First-principles data

Formula  System  Functional  Result  experimental value
CdTe  -  PBE  shear modulus (Hill average) 13.81 GPa; Young's modulus (Hill average) 36.73 GPa; elastic constant C11 47.13 GPa; elastic constant C12 30.24 GPa; elastic constant C44 19.20 GPa  shear modulus 14.2 GPa, Young's modulus 37 GPa (zincblende), C11 53.8 GPa (single crystal, 300 K), C12 36.7 GPa (cubic), C44 20.18 GPa (293 K)
γ-LiAlO2  (001) biaxial strain, ε = +1%  PBEsol  strain normal to the (001) plane -0.799 %  -